Calculated properties

Mg4As2S (space group No. 187), P-6m2-type order, 50% pairs of dissimilar atoms
functional: r2SCAN
remark: doubtful: it includes the strain energy of another functional's geometry
enthalpy of formation: -0.70 eV per atom

SrAl2TiO6 (space group No. 155)
functional: PBEsol
remark: doubtful: it includes the strain energy of another functional's geometry
enthalpy of formation: -2.89 eV per atom

InSc3O6 (space group No. 8)
functional: LDA
enthalpy of formation: -3.37 eV per atom

SnSi2C3 (space group No. 156)
functional: r2SCAN
remark: doubtful: it includes the strain energy of another functional's geometry
enthalpy of formation: 0.57 eV per atom

RbCuO (space group I4/mmm), started as I4/m
functional: PBE
remark: doubtful: it includes the strain energy of another functional's geometry
enthalpy of formation: -0.96 eV per atom

SrCaZr2O6 (space group Cmmm)
functional: r2SCAN
enthalpy of formation: -3.54 eV per atom

Ca2NCl (space group No. 164)
functional: PBE+D3(BJ)
enthalpy of formation: -1.69 eV per atom

HfZrNb2O8 (space group No. 3)
functional: r2SCAN
enthalpy of formation: -3.25 eV per atom

NiCdInZn (space group No. 99)
functional: MACE-MPA-0 (machine-learned potential)
enthalpy of formation: 0.06 eV per atom

Sr2HfSiO6 (space group Fm-3m)
functional: PBEsol
enthalpy of formation: -3.21 eV per atom

As3GaN4 (space group No. 156)
functional: optB88-vdW
enthalpy of formation: 0.33 eV per atom

HgVF4 (space group No. 109)
functional: PBE+U
enthalpy of formation: -2.37 eV per atom

SbAlN2 (space group No. 8)
functional: optB88-vdW
remark: doubtful: it includes the strain energy of another functional's geometry
enthalpy of formation: -0.51 eV per atom

ZrTa7Si8 (space group No. 47)
functional: LDA
remark: doubtful: it includes the strain energy of another functional's geometry
enthalpy of formation: -0.32 eV per atom

Zn5SSe3Te (space group No. 44)
functional: PBE
enthalpy of formation: -0.66 eV per atom

Sr2HfPbO6 (space group No. 123)
functional: PBEsol
enthalpy of formation: -2.58 eV per atom

6H-SiC (space group No. 186), relaxed from P63mc polymorph 1
functional: LDA
remark: doubtful: it includes the strain energy of another functional's geometry
enthalpy of formation: -0.30 eV per atom
measured: formation enthalpy -65.2 kJ/mol (6H, 298 K)

trigonal LiNbO3, initial space group Cc
functional: RPBE
remark: doubtful: it includes the strain energy of another functional's geometry
enthalpy of formation: -2.47 eV per atom
measured: formation enthalpy -1342 kJ/mol (rhombohedral, powder, 298 K, oxide melt solution calorimetry with thermochemical cycle)

Hg4CdSeTe4 (space group I-4)
functional: SCAN
remark: doubtful: it includes the strain energy of another functional's geometry
enthalpy of formation: -0.22 eV per atom

MoB2 (space group P63/mmc)
functional: PW91
enthalpy of formation: -0.43 eV per atom
measured: MoB2 (hexagonal, P6/mmm): formation enthalpy -96.3 kJ/mol, or -0.333 eV/atom (298 K)

HfS2 (space group No. 225)
functional: MACE-MPA-0 (machine-learned potential)
enthalpy of formation: -1.26 eV per atom

TiTa2Nb2N5 (space group No. 166)
functional: vdW-DF-cx
enthalpy of formation: -1.52 eV per atom

Li2CdPb (space group Fm-3m)
functional: LDA
enthalpy of formation: -0.33 eV per atom

AuScF4 (space group No. 166)
functional: revPBE
enthalpy of formation: -2.47 eV per atom

ZrSi4C5 (space group I-4)
functional: PBE
remark: doubtful: it includes the strain energy of another functional's geometry
enthalpy of formation: -0.11 eV per atom

CuCdMnF6 (space group No. 163)
functional: PBE+U
enthalpy of formation: -2.39 eV per atom

P2Te3 (space group No. 62)
functional: LDA
remark: doubtful: it includes the strain energy of another functional's geometry
enthalpy of formation: 0.14 eV per atom

HgGaSn2O6 (space group R3)
functional: PBEsol
enthalpy of formation: -1.38 eV per atom

Au6AsPO8 (space group No. 195)
functional: SevenNet-0 (machine-learned potential)
enthalpy of formation: -0.48 eV per atom

NaScZr2O6 (space group No. 121)
functional: SevenNet-l3i5 (machine-learned potential)
enthalpy of formation: -2.97 eV per atom

W4S5Se3 (space group Cm), Cm order with 35% unlike pairs
functional: LDA
remark: doubtful: it includes the strain energy of another functional's geometry
enthalpy of formation: -0.85 eV per atom

CoNi3GeSi3 (space group No. 6)
functional: PBE
enthalpy of formation: -0.44 eV per atom